1. Hf2TiVO8 (space group Immm): GGA-PBEsol mean atomic volume 11.2 Å³/atom
2. C6Cl2N2S4 (space group P21/c, no. 14), at 6 GPa: r²SCAN+D3(BJ) mean atomic volume 13.6 Å³/atom [experimental value: C6Cl2N2S4 (P21/c) at ambient pressure: volume = 16.90 Å³/atom (293 K, diffraction)]